InBTeF4 (F-43m) by SevenNet-l3i5 (machine-learned potential) (remark: without LO-TO splitting) => highest optical phonon frequency at Γ 989 cm-1
Hf$_{4}$Ni$_{4}$Si$_{7}$ (I4/mmm) by DFT-PBE => volume 14 Å³/atom
perovskite CaCl$_{3}$Cs, under biaxial strain of +3% in the (110) plane, other dimensions fixed by PET-MAD-S 1.6+D3(BJ) (machine-learned potential) => minimum optical phonon frequency ω$_{min}$ at the Γ point (imaginary modes negative) 38.23 cm-1
body-centered tetragonal In by DFT-r2SCAN => volume 26 Å³/atom; vs observed: volume = 26.14 Å³/atom (diffraction)
B$_{2}$Be$_{3}$O$_{6}$ (P4$_{2}$/mnm) by HSE06@PBE => calculated energy band gap 9.6 eV
Ge$_{5}$S$_{2}$Se$_{2}$Te (R$\bar{3}$m) by PET-OMat-S (machine-learned potential) => elastic constant C$_{44}$ 39.92 GPa
Se$_{5}$Ta$_{2}$Te$_{3}$W$_{2}$ (P3m1) by DFT (LDA) (remark: doubtful: the average over energy may be far from the value at the Fermi level itself, and can even change the other way) => DOS within ~0.4 eV of E$_{F}$ 0.393 states/eV per atom
Fe$_{6}$Ge$_{6}$Sc (P6/mmm), [1$\bar{1}$00], [11$\bar{2}$0] shear strain component = +2.25% by DFT-PBE => mean nearest-neighbour distance 2.522 Å, shortest Fe nearest-neighbour distance 2.481 Å, d$_{max}$ from Fe to its first coordination shell 2.665 Å
B2 IrAl (Pm-3m) by DFT (LDA) (remark: without LO-TO splitting) => highest optical phonon frequency at Γ 296 cm-1
Ag$_{3}$CrFe$_{3}$O$_{8}$ (C2/m) by DFT-r2SCAN => calculated k-mesh bandgap (can be wider than the actual bandgap, values under 0.1 eV given as 0) 0.00 eV
cubic O$_{3}$SrTi by DFT-PBEsol => calculated minimum direct band gap 2.228 eV; vs observed: smallest direct gap = 3.77 eV (cubic perovskite, single crystal, 300 K, spectroscopic ellipsometry)
cubic Br$_{3}$CsPb, under uniaxial strain of -0.8% in the [111] direction by DFT-PBE => directional harmonic mean hole mass ⟨1/m$_{h}$*⟩⁻¹ 0.180 m_0, strain energy E$_{s}$ 0.106 meV/atom, stress along the uniaxial loading direction (positive for tension) -0.099 GPa; vs observed: unstrained Br3CsPb (Pnma): hole mass = 0.24 m_e (single crystal, angle-resolved photoelectron spectroscopy)
O$_{4}$SiTi (Cmmm), biaxial ε$_{∥}$ = +1%, (001) plane by DFT-HSE06 => calculated energy band gap 2.7 eV
Al$_{2}$AsInP$_{2}$ (Imm2) by HSE06@PBE => calculated energy band gap 2.0 eV
AlAsInSb (P3m1), under uniaxial strain of +1% in the [11$\bar{2}$0] direction by PET-OMat-S+D3(BJ) (machine-learned potential) => volume 29 Å³/atom
CCrP (R$\bar{3}$m) by DFT-r2SCAN (remark: doubtful: it includes the strain energy of another functional's geometry) => formation energy 0.6 eV/atom
β-AgMgSb (P4/nmm) by DFT-HSE06 => calculated energy band gap 0.0 eV; vs observed: AgMgSb (I-4c2): band gap = 0.16 eV (estimate from experiment)
Co$_{8}$Nb$_{2}$TaTi (P3m1) by DFT-PBE => total magnetic moment per atom 0.3 μB/atom
CoGe$_{4}$Ni$_{2}$Ti (Pm), under biaxial strain of +3% in the (100) plane, other dimensions fixed by DFT-r2SCAN => DOS within ~0.2 eV of E$_{F}$ 0.453 states/eV per atom
Ag$_{2}$KPS$_{4}$ (I$\bar{4}$2m) by PBEsol+D3 => directional harmonic mean hole mass ⟨1/m$_{h}$*⟩⁻¹ 0.432 m_0
Se (P3121), +2% uniaxial strain along [0001] by WC => calculated energy band gap 0.2 eV; vs observed: unstrained Se (P3121): band gap = 1.8 eV (298 K)
TiVO4 (Cmmm), +4.5% uniaxial strain along [001], other dimensions held by DFT-PBE => total magnetic moment per atom 0.2 μB/atom
Hf$_{3}$S$_{7}$SeZr (Cm), under uniaxial strain of +2.4% in the [010] direction by PBE+D3(BJ) => d$_{max}$ from Zr to its first coordination shell 2.694 Å, average transverse strain -0.432 %
CdZn3S2Se2 (P3m1), -2.4% biaxial strain in the (0001) plane by WC => volume 21 Å³/atom
PbTe$_{2}$Zn (R$\bar{3}$m), pressure: 3 GPa by DFT (LDA) => calculated energy band gap 0.0 eV
AlGa$_{3}$InP$_{5}$ (R3m), biaxial ε$_{∥}$ = +1.5%, (0001) plane by DFT-PBEsol (remark: without LO-TO splitting) => highest optical phonon frequency at Γ 444 cm-1
SSe$_{2}$TeTi$_{2}$ (P3m1) by DFT (LDA) => DOS at E$_{F}$ 0.508 states/eV per atom
F$_{12}$MoNi$_{3}$ (I4/mmm) by DFT-r2SCAN => total magnetic moment per atom 0.1 μB/atom
O$_{7}$RuSr$_{3}$Zr (I4mm) by AM05 (remark: doubtful: it includes the strain energy of another functional's geometry) => formation energy -2.5 eV/atom
SSe$_{3}$Sn$_{2}$, two-dimensional structure by DFT-PBE => VBM depth below vacuum 6.1 eV
BaHfO$_{6}$SrZr (Pmmm), pressure: 7.5 GPa by DFT-PBEsol => unit-cell edge length a 4.086 Å, lattice parameter b 5.781 Å, unit-cell edge length c 5.785 Å, density ρ 7.178 g/cm3, mean nearest-neighbour distance 2.206 Å, shortest Sr nearest-neighbour distance 2.870 Å
HfSSe (P3m1) by rev-vdW-DF2 => elastic constant C$_{33}$ 38.63 GPa, elastic constant C$_{44}$ 11.12 GPa